Computed values

When CuPt-type GaInP2 (under biaxial strain of +2% in the (0001) plane, other dimensions fixed) is calculated with LDA (remark: without LO-TO splitting), the top zone-centre optical mode is 347 1/cm. In experiments on unstrained GaInP2 (alloy, F-43m), the highest zone-centre phonon is 372 cm⁻¹ (infrared transmission).
We ran PBE+U on Gd3Rh3Zn8 [Immm] and found that its volume per atom is 18.2 Å^3/atom.
When Co3RuSi8 [Cmmm] (at 10 GPa) is calculated with PBEsol, the density of electronic states g(E) within roughly 0.4 eV on either side of the Fermi level is 0.384 states/eV per atom.
When MoWSTe3 [Imm2] ((010) biaxial strain, ε = -2%) is calculated with PBEsol, the theoretical energy band gap is 0.47 eV.
We ran GW (G0W0 from PBE) on TiHf2O6 [P-3m1] and found that its theoretical energy band gap is 3.36 eV.
We ran r²SCAN0 on MgZn2Te3 [P3m1] and found that its theoretical energy band gap is 3.10 eV.
When PdAgCuBi [P3m1] is calculated with PBEsol, the volume per atom is 18.3 Å^3/atom.
When Bi4CuAu3 [P2/m] (cell parameters taken from Au3CuSn4) is calculated with LDA, the density of electronic states g(E) within roughly 0.2 eV on either side of the Fermi level is 0.372 states/eV per atom.
When CdMgS2 [P3m1] is calculated with PBE, the lowest optical-branch frequency at the BZ center (negative for an imaginary mode) is 64.69 1/cm and the relative permittivity ε_r (electronic contribution, averaged over directions) is 4.896.
When Al5AgSe8 [F-43m] is calculated with PBE, the a-axis lattice constant is 10.79 Å, the mass density is 4.618 g/cm3, the average nearest-neighbor distance is 2.507 Å, the shortest center-to-vertex distance in the Se coordination polyhedron is 2.503 Å and the maximum first-shell bond length around selenium is 2.690 Å.
When CdMnBa2O4 [P4/mmm] is calculated with PBE, the density of electronic states g(E) within roughly 0.4 eV on either side of the Fermi level is 0.117 states/eV per atom and the maximum local spin moment is 2.607 μ_B.
When RuTiW2O8 [Pm] is calculated with PET-OMAD-S (machine-learned potential), the K_0 is 233 GPa.
When RbK3F4 [Cmmm] is calculated with LDA, the electron effective mass m* is 0.51 m_0.
We ran PBEsol on ScCuMn2S4 [P4/mmm] and found that its density of electronic states g(E) within roughly 0.2 eV on either side of the Fermi level is 0.513 states/eV per atom, its spin polarization near the Fermi level is 35.00 % and its maximum local spin moment is 1.186 μ_B.
When TaZr2C [P6_3/mmc] is calculated with PBEsol, the mass density is 9.262 g/cm3, the average nearest-neighbor distance is 2.478 Å, the a-axis lattice constant is 3.181 Å, the c-axis length is 15.36 Å and the average Ta-site bond length (12 nearest neighbors) is 3.146 Å.
We ran GFN1-xTB (tight binding) on GeSi9 [I-4m2] (uniaxial strain ε = +0.8% along [100]) and found that its volume per atom is 22.3 Å^3/atom.
We ran PET-OMAD-S (machine-learned potential) on normal spinel TiMg2O4 (at 10 GPa) and found that its volume per atom is 9.9 Å^3/atom.
When Ga3As2Sb [P2/m] is calculated with MACE-MPA-0 (machine-learned potential), the volume per atom is 20.6 Å^3/atom.
When β-FeP4 (under biaxial strain of -4.5% in the (001) plane, other dimensions fixed) is calculated with PBEsol, the directionally averaged hole effective mass (harmonic mean) is 0.701 m_0, the strain energy is 89.22 meV/atom and the mean in-plane stress σ_∥ (positive = tensile) is -24.83 GPa.
We ran vdW-DF-C09 on CoNi3Si8 [C2/m] (-2% biaxial strain in the (100) plane) and found that its volume per atom is 12.7 Å^3/atom.
When Sn5CdO6 [Pmm2] (+0.5% biaxial strain in the (001) plane) is calculated with PBE+D3(BJ) (remark: doubtful), the density of electronic states g(E) within roughly 0.4 eV on either side of the Fermi level is 0.126 states/eV per atom.
We ran RPBE on Ni3Co2RuSi3 [Amm2] (cell parameters taken from RuPd2Ni3Si3) and found that its magnetic moment per atom is 0.20 μ_B/atom.
We ran PET-OMat-S (machine-learned potential) on Sn3Si7 [I-4m2] and found that its volume per atom is 24.5 Å^3/atom.
We ran SevenNet-0 (machine-learned potential) on Pt2PdRuGe4 [Pm] and found that its K_0 is 124 GPa.